DFT results

r²SCAN run on Ru₅Pt₂Si₂Ge₂ (space group P3m1) finished: unit-cell edge length a = 4.071 angstrom, c-axis lattice parameter = 11.38 angstrom, mass per unit volume = 11.15 g/cm3, mean nearest-neighbor separation = 2.481 angstrom, minimum first-shell distance around Pt = 2.530 angstrom, longest Pt bond length in the first coordination shell = 3.245 angstrom
r²SCAN run on CdPt₅Pd₂ (space group I4/mmm), shear strain of +5.4% between the [001] and [100] directions finished: DOS within ~0.2 eV of EF = 1.068 states/eV per atom, stress in shear = 4.210 GPa
r²SCAN+SOC run on Mg₂InN (space group R3̄m) finished: atomic volume = 16.9 A^3/atom
HSE run on ErOs₂ (space group Fd3̄m) finished: DOS within ~0.2 eV of EF = 0.685 states/eV per atom, spin polarization around the Fermi energy = 21.87 %, largest local magnetic moment (spin contribution) = 3.054 Bohr magnetons
PET-OMat-S (machine-learned potential) run on RuIrO₄ (space group Cmmm), +1% [010] uniaxial strain finished: atomic volume = 10.9 A^3/atom
vdW-DF-cx run on LaBiS (space group P4/nmm), -0.8% biaxial strain in the (001) plane (remark: doubtful: the k-mesh, or the interpolation on it, may be too coarse) finished: DOS within ~0.2 eV of EF = 0.100 states/eV per atom
PET-MAD-S 1.6 (machine-learned potential) run on Mg₂Cu (space group P3̄m1) finished: atomic volume = 18.5 A^3/atom [measured: Mg2Cu (Fddd): volume = 18.22 Å³/atom (diffraction)]
AM05 run on FeO (space group P6₃/mmc) finished: DOS within ~0.2 eV of EF = 0.508 states/eV per atom, average electron speed at the Fermi level = 2.249 10⁵ m/s, spin polarization around the Fermi energy = -96.59 %, largest local magnetic moment (spin contribution) = 3.322 Bohr magnetons [measured: FeO (Fm-3m): ordered moment = 4.03 μB (for Fe, for the composition Fe₀.₉₉O, at 8 K, by neutron diffraction, on a powder)]
GGA-PBEsol run on BaVMnP2 (space group F222) (remark: not the ground state) finished: formation energy from the elements = -0.84 eV/atom
r²SCAN+SOC run on KBe₄As₃ (space group P4/mmm) (remark: doubtful: it includes the strain energy of another functional's geometry) finished: formation energy from the elements = -0.36 eV/atom
r²SCAN+rVV10+SOC run on ZrTeHI (space group R3m) finished: formation energy from the elements = -1.06 eV/atom
rVV10 run on C₂₀H₁₄N₂S₆ (space group P2₁/c), 1.5 GPa (remark: without LO-TO splitting) finished: highest phonon wavenumber at q = 0 (without LO–TO splitting) = 3120 cm-1
PET-OMat-S (machine-learned potential) run on SrCaAu2Si2 (space group P-3m1) finished: atomic volume = 23.6 A^3/atom
r²SCAN run on LaTaO4 (space group I41/a), at 15 GPa finished: atomic volume = 12.7 A^3/atom [measured: LaTaO4 (Cmc21) at ambient pressure: volume = 13.72 Å³/atom (diffraction)]
HSE run on BaLuFe2O5 (space group P4/mmm) finished: largest local magnetic moment (spin contribution) = 3.989 Bohr magnetons
DFT-LDA run on Sn3Cd3Se5Te (space group P3m1) (remark: doubtful: it includes the strain energy of another functional's geometry) finished: formation energy from the elements = -0.42 eV/atom
r²SCAN run on V2Pt3Zn (space group P4/mmm), +0.8% biaxial strain in the (110) plane finished: computed band gap = 0.00 eV
r²SCAN+D3(BJ)-ATM run on ScPtAgAl (space group F4̄3m), using the ScPtCuAl cell parameters finished: DOS within ~0.2 eV of EF = 0.407 states/eV per atom, average electron speed at the Fermi level = 6.170 10⁵ m/s
v2-sregTM run on Fe₄MnGa₅ (space group P4/mmm) finished: DOS within ~0.2 eV of EF = 0.936 states/eV per atom, spin polarization around the Fermi energy = -68.01 %, largest local magnetic moment (spin contribution) = 2.353 Bohr magnetons
SOGGA run on CoAuAl (space group F4̄3m) (remark: not the ground state) finished: DOS within ~0.2 eV of EF = 1.752 states/eV per atom, average electron speed at the Fermi level = 1.796 10⁵ m/s, spin polarization around the Fermi energy = -74.19 %, largest local magnetic moment (spin contribution) = 1.422 Bohr magnetons
r²SCAN run on Ag₃Ge (space group Pm3̄m) finished: mass per unit volume = 9.479 g/cm3, mean nearest-neighbor separation = 2.906 angstrom, unit-cell edge length a = 4.110 angstrom, mean first-shell distance ⟨R⟩ for the Ag site = 2.906 angstrom
GGA-PBEsol run on NaInHfF₆ (space group P312) finished: atomic volume = 18.3 A^3/atom
rev-vdW-DF2 run on AsS₂ (space group C2/m), -1% [010] uniaxial strain finished: conduction-band effective mass = 0.45 m_0
BEEF-vdW run on VFeNi₂ (space group P4/mmm), -0.5% isotropic strain within the (001) plane (remark: doubtful) finished: computed band gap = 0.00 eV
r²SCAN run on Sc₄Ni₃In (space group R3̄m) finished: DOS within ~0.2 eV of EF = 0.602 states/eV per atom, G_VRH = 40.18 GPa, polycrystalline Young's modulus (Hill) = 106.6 GPa, elastic constant C11 = 156.2 GPa, elastic constant C12 = 85.72 GPa, elastic constant C13 = 66.90 GPa
PET-OMat-S (machine-learned potential) run on Ba₃LaZn₄ (space group P4/mmm) finished: lowest zone-center optical phonon frequency (negative if imaginary) = 34.55 cm-1
DFT-LDA run on BaSrLiRuO6 (space group F-43m) finished: DOS within ~0.2 eV of EF = 0.501 states/eV per atom
GGA-PBEsol run on Cs2Te5 (space group C2/m) finished: formation energy from the elements = -0.55 eV/atom
rVV10 run on C5H10F6N2O4Se2 (space group P21/c) finished: formation energy from the elements = -0.57 eV/atom
r²SCAN+D3(BJ) run on Sr₁₀N₄SeS₃ (space group P1), -3% isotropic strain within the (010) plane finished: computed band gap = 1.17 eV
r²SCAN-L run on NaLi₂MoO₄ (space group P4̄2₁m) (remark: doubtful: it includes the strain energy of another functional's geometry) finished: energy relative to the ordered I4̄2m structure = 392.0 meV atom⁻¹
r²SCAN0 run on LaLu2TaO7 (space group Cmcm) finished: computed band gap = 6.21 eV